Crystal; Symmetry; Case; Method; Result; expt.
ZrSnS4; Pmn21; Mo substituting for Sn, 1 in 4; r2SCAN+rVV10; "a-axis lattice constant 3.667 Å; lattice parameter b 6.384 Å; c 11.79 Å; ⟨dNN⟩ (dopant site, 6-fold coordination) 2.493 Å; per-atom volume change ΔV/V0 -1.112 %"; -
Y3Se2; P-3m1; S_Se, substitution level 1/14; DFT-r2SCAN; "a-axis lattice constant 3.911 Å; c 9.958 Å; ⟨dNN⟩ (dopant site, 6-fold coordination) 2.795 Å; per-atom volume change ΔV/V0 -0.621 %"; -
In4AlP3As2; Imm2; -; DFT-r2SCAN; "a-axis lattice constant 4.160 Å; lattice parameter b 20.88 Å; c 5.900 Å"; -
Cr2TiNbN4; P1; C substituting for N (site 5 of 8), 1 in 16; DFT-PBEsol; "a-axis lattice constant 2.985 Å; lattice parameter b 5.130 Å; c 9.778 Å; ⟨dNN⟩ (dopant site, 6-fold coordination) 2.094 Å; per-atom volume change ΔV/V0 0.107 %"; -
InZnGeN3; P21; Al_Ge, substitution level 1/6; DFT-r2SCAN; "a-axis lattice constant 5.707 Å; lattice parameter b 5.320 Å; c 5.731 Å; ⟨dNN⟩ (dopant site, 4-fold coordination) 1.884 Å; per-atom volume change ΔV/V0 -0.257 %"; -
C15 Cr2Ti; -; Ta_Ti, substitution level 1/8; DFT-r2SCAN; "a-axis lattice constant 6.832 Å; ⟨dNN⟩ (dopant site, 16-fold coordination) 2.870 Å; per-atom volume change ΔV/V0 0.383 %"; -
Ge2Si; P1; -; DFT-r2SCAN; "a-axis lattice constant 3.937 Å; lattice parameter b 6.503 Å; c 10.40 Å"; -
SnPb4S5; C2/m; -; DFT-HSE06; "a-axis lattice constant 13.93 Å; lattice parameter b 4.199 Å; c 10.29 Å; calculated density 7.025 g/cc; average nearest-neighbor distance 2.948 Å; β angle of the conventional unit cell 119.5 deg"; -
Al3IrHf2; P63/mmc; -; DFT-r2SCAN; "a-axis lattice constant 5.220 Å; c 8.407 Å; calculated density 10.55 g/cc; average nearest-neighbor distance 2.739 Å; separation of the closest pair of atoms 2.588 Å"; -
Sn5Pd2La4; C2/m; -; DFT-r2SCAN; "a-axis lattice constant 14.75 Å; lattice parameter b 4.695 Å; c 11.30 Å; calculated density 7.467 g/cc; average nearest-neighbor distance 2.939 Å; β angle of the conventional unit cell 129.3 deg"; -
AlZn7; Fm-3m; -; DFT-r2SCAN; a-axis lattice constant 7.762 Å; -
ordered Sb2S0.5Te2.5; Pm; Bi_Te (site 5 of 5), x_Bi = 20%; r2SCAN+D3(BJ); "a-axis lattice constant 7.488 Å; lattice parameter b 4.202 Å; c 10.06 Å; ⟨dNN⟩ (dopant site, 6-fold coordination) 3.132 Å; per-atom volume change ΔV/V0 -3.044 %"; -
AlRu2LaO6; Pmn21; Y_La, substitution level 1/4; DFT-PBEsol; "a-axis lattice constant 7.536 Å; lattice parameter b 5.523 Å; c 5.119 Å; ⟨dNN⟩ (dopant site, 8-fold coordination) 2.398 Å; per-atom volume change ΔV/V0 -1.113 %"; -
HfMoN; P4/nmm; Zr substituting for Hf, 12.5% Zr; DFT-r2SCAN; "a-axis lattice constant 3.184 Å; c 7.803 Å; ⟨dNN⟩ (dopant site, 5-fold coordination) 2.280 Å; per-atom volume change ΔV/V0 0.296 %"; -
Pd3AuBi2Sb6; R-3; P substituting for Bi, 1 in 8; DFT-r2SCAN; "a-axis lattice constant 9.402 Å; c 11.29 Å; ⟨dNN⟩ (dopant site, 4-fold coordination) 2.548 Å; per-atom volume change ΔV/V0 -1.398 %"; -
Bi2Sn4Cu5Au; P3m1; Sb_Bi (next to 6 Cu), substitution level 1/6; DFT-r2SCAN; "a-axis lattice constant 4.256 Å; c 15.45 Å; ⟨dNN⟩ (dopant site, 6-fold coordination) 2.697 Å; per-atom volume change ΔV/V0 -0.602 %"; -
NiMn2Ge; P4/mmm; -; DFT-r2SCAN; "a-axis lattice constant 3.792 Å; c 3.699 Å"; -
Zn3CdCsAs3; Pmm2; -; DFT-r2SCAN; "a-axis lattice constant 4.231 Å; lattice parameter b 4.311 Å; c 10.79 Å"; -
HfPd2Ag; P4/mmm; -; DFT-r2SCAN; "a-axis lattice constant 3.415 Å; c 5.785 Å; calculated density 12.29 g/cc; average nearest-neighbor distance 2.811 Å; separation of the closest pair of atoms 2.807 Å"; -
ScPd6Sb; P4/mmm; -; DFT-r2SCAN; "a-axis lattice constant 5.627 Å; c 4.019 Å"; -
V2Se3; Cm; Ti substituting for V (site 2 of 3), 1 in 12; DFT-r2SCAN; "a-axis lattice constant 6.336 Å; lattice parameter b 10.86 Å; c 6.494 Å; ⟨dNN⟩ (dopant site, 9-fold coordination) 2.846 Å; per-atom volume change ΔV/V0 9.555 %"; -
AlIn2As3; P-3m1; -; DFT-PBEsol; "a-axis lattice constant 3.913 Å; c 9.536 Å"; -
IrFe2Zr3; P4/mmm; Cu_Ir, substitution level 1/4; DFT-PBEsol; "a-axis lattice constant 3.172 Å; c 9.554 Å; ⟨dNN⟩ (dopant site, 8-fold coordination) 2.793 Å; per-atom volume change ΔV/V0 -0.505 %"; -
ordered Si0.5Sn0.5; P1; -; DFT-r2SCAN; "a-axis lattice constant 4.229 Å; lattice parameter b 7.348 Å; c 7.394 Å"; -
InMgBr3; Pnma; Te_Br (1-fold site), x_Te = 8.33%; DFT-r2SCAN; "a-axis lattice constant 9.586 Å; lattice parameter b 3.924 Å; c 15.62 Å; average distance from the dopant atom to the nearest neighboring atom 2.949 Å; per-atom volume change ΔV/V0 -0.007 %"; -
Co5Ir; P-62m; -; DFT-PBEsol; "a-axis lattice constant 4.346 Å; c 4.057 Å; calculated density 12.18 g/cc; average nearest-neighbor distance 2.485 Å; separation of the closest pair of atoms 2.479 Å"; -
Sr3NiIrO6; R-3c; -; DFT-r2SCAN; "a-axis lattice constant 9.614 Å; c 11.06 Å"; a = 9.609, c = 11.168 Å (rhombohedral K4CdCl6-type spin chain, powder, 2 K, hexagonal setting, neutron diffraction)
CuI2O6; P21; Cr substituting for Cu, 1 in 4; DFT-r2SCAN; "a-axis lattice constant 5.528 Å; lattice parameter b 5.132 Å; c 9.338 Å; ⟨dNN⟩ (dopant site, 4-fold coordination) 1.980 Å; per-atom volume change ΔV/V0 -0.011 %"; -
Pd3Pt; P-6m2; -; DFT-r2SCAN; "a-axis lattice constant 2.753 Å; c 9.149 Å"; -
Pt3Ti5; P-4m2; Co_Pt (12-fold site), substitution level 1/12; DFT-r2SCAN; "a-axis lattice constant 4.943 Å; c 5.050 Å; ⟨dNN⟩ (dopant site, 12-fold coordination) 2.739 Å; per-atom volume change ΔV/V0 -0.994 %"; -
Ni3YSi2; P63/mmc; La_Y, x_La = 25%; DFT-r2SCAN; "a-axis lattice constant 3.914 Å; c 13.10 Å; ⟨dNN⟩ (dopant site, 14-fold coordination) 3.245 Å; per-atom volume change ΔV/V0 2.044 %"; -
ZnPdRhFe; F-43m; Al_Fe, substitution level 1/8; DFT-PBEsol; "a-axis lattice constant 5.972 Å; ⟨dNN⟩ (dopant site, 8-fold coordination) 2.572 Å; per-atom volume change ΔV/V0 0.080 %"; -